MoRuN2 (P3m1), at 5 GPa by r²SCAN => cell parameter a 2.878 Å, length of lattice vector c 11.15 Å, density ρ 9.344 g/cm^3, avg. NN distance r<sub>NN</sub> 2.074 Å, smallest first-neighbour distance of nitrogen 1.944 Å, maximum distance from N to its first-shell neighbors 2.283 Å
PtHfSe<sub>4</sub> (P2/m), +1% biaxial strain in the (100) plane by PBE+D3(BJ) => cell parameter a 5.839 Å, cell parameter along the b axis 3.778 Å, length of lattice vector c 6.162 Å, density ρ 8.428 g/cm^3, avg. NN distance r<sub>NN</sub> 2.578 Å, smallest first-neighbour distance of hafnium 2.656 Å
Zn<sub>2</sub>CdMgTe<sub>4</sub> (Pm) by RPBE+D3 => m<sub>e</sub>* 0.11 mₑ
TiSiO4 (Cmmm), +4.5% uniaxial strain along [001] by HSE => calculated band gap E<sub>g</sub> 2.72 eV
HgZnGaSb2 (P2/m) by PET-OMat-S (machine-learned potential) => formation enthalpy 0.15 eV per atom
CsCl-type caesium iodide by GGA-PBE => arithmetic mean of the Voigt and Reuss shear moduli 5.47 GPa, modulus of elasticity (Hill average) 13.85 GPa, C<sub>11</sub> 21.17 GPa, C<sub>12</sub> 4.23 GPa, C<sub>44</sub> 4.05 GPa [measured: shear modulus = 7.37 GPa (CsCl type, 286 K, Hill average of single-crystal elastic constants, ultrasonic pulse), Young's modulus = 18 GPa (cubic, 293 K, polycrystal average from single-crystal data), C11 = 24.46 GPa (CsCl type, single crystal, 298 K, adiabatic), C12 = 6.61 GPa (CsCl type, single crystal, 298 K), C44 = 6.29 GPa (CsCl type, single crystal, 298 K)]
anti-CdI2-type argentous oxide, +4.5% biaxial strain in the (0001) plane, other dimensions held by GGA-PBEsol => softest optical mode frequency at q = 0 (negative if unstable) 110.9 1/cm
rhenium tetraboride (ReB<sub>4</sub>) (Immm) by MACE-MPA-0 (machine-learned potential) => arithmetic mean of the Voigt and Reuss shear moduli 189.1 GPa, modulus of elasticity (Hill average) 467.6 GPa
Cu3Al2 (C2/m), +1.5% biaxial strain in the (001) plane, other dimensions held by GGA-PBEsol => density of electronic states g(E) within roughly 0.2 eV on either side of the Fermi level 0.212 states/eV per atom
CdAg<sub>2</sub> (I4/mmm), +0.75% biaxial strain in the (001) plane by PET-OMAD-S (machine-learned potential) => strain-induced change in total energy 0.219 meV per atom, average in-plane normal stress (+ tensile, − compressive) 0.280 GPa
GaInCu<sub>2</sub>O<sub>4</sub> (P-3m1), +0.5% uniaxial strain along [0001] by GGA-PBEsol => softest optical mode frequency at q = 0 (negative if unstable) 43.42 1/cm
InAg<sub>2</sub> (Cm), +1.2% biaxial strain in the (001) plane by GGA-PBE => calculated band gap E<sub>g</sub> 0.00 eV
ZrO2 (Pca21) by GGA-PBEsol => average volume per atom 11.1 Å3/atom [measured: volume = 11.28 Å³/atom (diffraction)]
Al<sub>4</sub>Cu<sub>11</sub>Ag (P-4m2), +1.5% biaxial strain in the (001) plane by EAM (force field) (remark: doubtful: it relaxed to a cell whose proportions differ from the given one's by over 8%) => average volume per atom 13.7 Å3/atom
monoclinic YLiO<sub>2</sub>, -2.4% biaxial strain in the (001) plane by GLLB-SC (remark: doubtful) => directional harmonic mean hole mass ⟨1/m<sub>h</sub>*⟩⁻¹ 1.663 mₑ
cubic cesium lead trichloride (Pm-3m) by GGA-PBE (remark: without LO-TO splitting) => highest-frequency Γ mode without LO–TO splitting 120 1/cm
8H-ZnS (P63mc) by PET-OMAD-S (machine-learned potential) => average volume per atom 19.2 Å3/atom [measured: volume = 19.71 Å³/atom (8-layer polytype, diffraction)]
LaI3 (P63/m) by revPBE+D3 => average volume per atom 39.3 Å3/atom
SiC (Imm2) by LDA => average volume per atom 12.3 Å3/atom [measured: SiC (R3m): volume = 10.33 Å³/atom (diffraction)]
PtTiS<sub>4</sub> (P2/m) by GGA-PBE (remark: doubtful: the gap is so narrow that the bands may be inverted) => m<sub>e</sub>* 0.38 mₑ
tungsten(IV) selenide (WSe<sub>2</sub>), isolated sheet by GGA-PBEsol => ionization energy 5.12 eV
L10 FeNi (P4/mmm), +2% uniaxial strain along [001] by revPBE => average volume per atom 11.7 Å3/atom [measured: unstrained FeNi (P4/mmm): volume = 11.49 Å³/atom (diffraction)]
MoTiSi<sub>4</sub> (Amm2), +2.4% biaxial strain in the (100) plane by GGA-PBEsol => density of electronic states g(E) within roughly 0.2 eV on either side of the Fermi level 0.603 states/eV per atom, strain-induced change in total energy 8.432 meV per atom, average in-plane normal stress (+ tensile, − compressive) 4.373 GPa
KCoO2 (Cmme), +2% biaxial strain in the (001) plane by LDA => average volume per atom 13.5 Å3/atom [measured: unstrained KCoO2 (P4/nmm): volume = 14.36 Å³/atom (diffraction)]
ZrMgN<sub>2</sub> (R-3m) by MACE-MPA-0 (machine-learned potential) => formation enthalpy -1.37 eV per atom
AlSc<sub>3</sub>N<sub>4</sub> (C2/m) by LDA => average volume per atom 10.2 Å3/atom
ZnMgO<sub>2</sub> (R3m) by SCAN => calculated lowest direct bandgap 2.065 eV [measured: ZnMgO2 (alloy, P63mc): band gap = 4.5 eV (film)]
Sn<sub>2</sub>V<sub>2</sub>S<sub>7</sub>Se (P3m1), +2% uniaxial strain along [11-20] by PET-OMat-S+D3(BJ) (machine-learned potential) => average volume per atom 20.3 Å3/atom
AlGaInN<sub>3</sub> (P3m1) by SevenNet-l3i5 (machine-learned potential) => average volume per atom 12.8 Å3/atom
Ag<sub>2</sub>Sr (Fd-3m) by revPBE => density of electronic states g(E) within roughly 0.2 eV on either side of the Fermi level 0.634 states/eV per atom
Al<sub>7</sub>Cu<sub>4</sub>Ni<sub>2</sub>Co<sub>2</sub> (P3m1), -1.2% biaxial strain in the (0001) plane by EAM (force field) => average volume per atom 15.0 Å3/atom
RuTiO<sub>3</sub> (R3c), at 7.5 GPa by GGA-PBEsol (remark: doubtful: the gap is so narrow that the bands may be inverted) => m<sub>e</sub>* 0.77 mₑ